{"formula": "Al4PSb2As", "sg": "Pmm2", "xc": "PBE", "average volume per atom [Å^3/atom]": 26}
{"formula": "Bi4S3Se3", "case": "nanosheet", "xc": "PBE0@PBE", "calculated Eg^dir [eV]": 2.461}
{"formula": "GeSi7", "sg": "Pm", "case": "+1.5% shear strain between [010] and [100]", "xc": "PET-OMat-S (machine-learned potential)", "lowest zone-center optical phonon frequency (negative if imaginary) [cm^-1]": 87.84}
{"formula": "Ca3MnPtO6", "sg": "R-3c", "xc": "PBE+U", "formation energy per atom [eV per atom]": -2.5}
{"formula": "AlInAs2", "sg": "P3m1", "xc": "optB88-vdW", "me* [m0]": 0.05}
{"formula": "Cd6S3Se2Te", "sg": "Cm", "xc": "Stillinger-Weber (force field)", "remark": "without LO-TO splitting", "highest phonon wavenumber at q = 0 (without LO–TO splitting) [cm^-1]": 365}
{"formula": "Ti2CN", "sg": "P4/mmm", "xc": "SevenNet-l3i5 (machine-learned potential)", "shear modulus (VRH average) [GPa]": 161.1, "Hill Young's modulus EH [GPa]": 400.6, "elastic tensor component C11 [GPa]": 463.4, "elastic tensor component C12 [GPa]": 159.2, "elastic tensor component C13 [GPa]": 147.1, "elastic tensor component C33 [GPa]": 510.7, "measured": "Ti2CN (alloy, Fm-3m): Young's modulus 430 GPa (sound velocity)"}
{"formula": "Co4NbW", "sg": "F-43m", "xc": "LAK", "near-Fermi-level density of states (DOS, window half-width ≈ 0.2 eV) [states/eV per atom]": 0.786, "spin polarisation of the electronic states near the Fermi level [%]": -6.05, "largest local spin magnetic moment μ_spin [μB]": 1.803}
{"formula": "CdZnSSe", "sg": "Pmm2", "xc": "PBEsol", "calculated band gap [eV]": 0.9, "measured": "Cd0.5Zn0.5S0.5Se0.5 (wurtzite, P63mc): band gap 2.45 eV (film, 300 K, optical transmission)"}
{"formula": "rock-salt CdS", "sg": "Fm-3m", "xc": "PBE0@PBE", "calculated Eg^dir [eV]": 3.589, "measured": "CdS (P63mc): band gap 2.42 eV (bulk)"}
{"formula": "cubic antiperovskite PbCa3O", "case": "uniaxially strained by +2% along [110], zero transverse strain", "xc": "r2SCAN", "remark": "doubtful: the gap is so narrow that the bands may be crossed or inverted", "calculated Eg^dir [eV]": 0.141}
{"formula": "HfMgO3", "sg": "P4mm", "xc": "PBEsol", "remark": "doubtful", "mh* (harmonic average over directions) [m0]": 1.782}
{"formula": "Hf2BaSrO6", "sg": "Fm-3m", "xc": "SevenNet-l3i5 (machine-learned potential)", "bulk modulus B0 [GPa]": 161}
{"formula": "ZnCd2MgTe4", "sg": "Cm", "xc": "MACE-MPA-0+D3(BJ) (machine-learned potential)", "average volume per atom [Å^3/atom]": 33}
{"formula": "TaNbN2", "sg": "P-3m1", "xc": "PBE", "remark": "without LO-TO splitting", "highest phonon wavenumber at q = 0 (without LO–TO splitting) [cm^-1]": 530}
{"formula": "Zr3NbO8", "sg": "P-4m2", "case": "under 4.5 GPa pressure", "xc": "SevenNet-0 (machine-learned potential)", "average volume per atom [Å^3/atom]": 11}
{"formula": "Ru", "sg": "Im-3m", "xc": "PBE", "near-Fermi-level density of states (DOS, window half-width ≈ 0.2 eV) [states/eV per atom]": 1.861, "mean Fermi velocity ⟨vF⟩ [10⁵ m/s]": 3.870}
{"formula": "ZrHf3N2", "sg": "Amm2", "case": "under 20 GPa pressure", "xc": "r2SCAN", "average volume per atom [Å^3/atom]": 14}
{"formula": "rock-salt BaS", "sg": "Fm-3m", "case": "[001] axis strained uniaxially by -2%", "xc": "PBEsol", "average volume per atom [Å^3/atom]": 31, "measured": "unstrained BaS (Fm-3m): volume 32.58 Å³/atom (diffraction)"}
{"formula": "SnGe", "sg": "R-3m", "xc": "LDA", "average volume per atom [Å^3/atom]": 28}
{"formula": "Cd4S3Se", "sg": "P-43m", "xc": "GLLB-SC", "mh* (harmonic average over directions) [m0]": 0.340}
{"formula": "GeSi3", "sg": "R3m", "xc": "SevenNet-0 (machine-learned potential)", "lowest zone-center optical phonon frequency (negative if imaginary) [cm^-1]": 117.4}
{"formula": "ScGa2AlN4", "sg": "P-42m", "case": "at 16 GPa", "xc": "PBEsol", "lowest zone-center optical phonon frequency (negative if imaginary) [cm^-1]": 180.0, "orientationally averaged electronic relative permittivity εr,∞": 5.838}
{"formula": "In2TeP", "sg": "Imma", "case": "under 2 GPa pressure", "xc": "r2SCAN+D3(BJ)", "d_max from P to its first coordination shell [Å]": 2.679, "ΔV/V [%]": -5.675}
{"formula": "rhombohedral TiBaO3", "sg": "R3m", "case": "-3% biaxial strain parallel to (0001)", "xc": "PBE0", "calculated Eg^dir [eV]": 4.303, "measured": "unstrained TiBaO3 (P4mm): smallest direct gap 3.05 eV (298 K, optical absorption)"}
{"formula": "rock-salt NaI", "xc": "MACE-MPA-0 (machine-learned potential)", "average volume per atom [Å^3/atom]": 35, "measured": "volume 33.90 Å³/atom (diffraction)"}
{"formula": "Sn2Si5Ge", "sg": "P3m1", "case": "+1% uniaxial strain along [11-20]", "xc": "PBEsol+SOC", "near-Fermi-level density of states (DOS, window half-width ≈ 0.2 eV) [states/eV per atom]": 0.074}
{"formula": "MoWNbSi6", "sg": "Fmm2", "xc": "PET-MAD-S 1.6 (machine-learned potential)", "shear modulus (VRH average) [GPa]": 157.9, "Hill Young's modulus EH [GPa]": 366.8, "Poisson's ratio (Hill)": 0.161, "polycrystalline longitudinal sound velocity [km s⁻¹]": 7.317, "transverse acoustic velocity vT in polycrystalline form [km s⁻¹]": 4.650, "ΘD (elastic) [K]": 636.6}
{"formula": "Bi2AlGa", "sg": "P3m1", "case": "[0001] axis strained uniaxially by -1.6%", "xc": "PBEsol", "remark": "doubtful: the k-mesh, or the interpolation on it, may be too coarse", "near-Fermi-level density of states (DOS, window half-width ≈ 0.2 eV) [states/eV per atom]": 0.044}
{"formula": "TaTiSiGe", "sg": "Pmn21", "xc": "LDA (VWN)", "near-Fermi-level density of states (DOS, window half-width ≈ 0.2 eV) [states/eV per atom]": 0.636}
{"formula": "Co2PBr", "sg": "P-6m2", "xc": "PBE", "remark": "without LO-TO splitting", "highest phonon wavenumber at q = 0 (without LO–TO splitting) [cm^-1]": 403}
{"formula": "AlGaMgO4", "sg": "Imma", "case": "+2% biaxial strain parallel to (001)", "xc": "PBE", "d_max from Al to its first coordination shell [Å]": 1.981, "strain perpendicular to the (001) plane [%]": -2.310}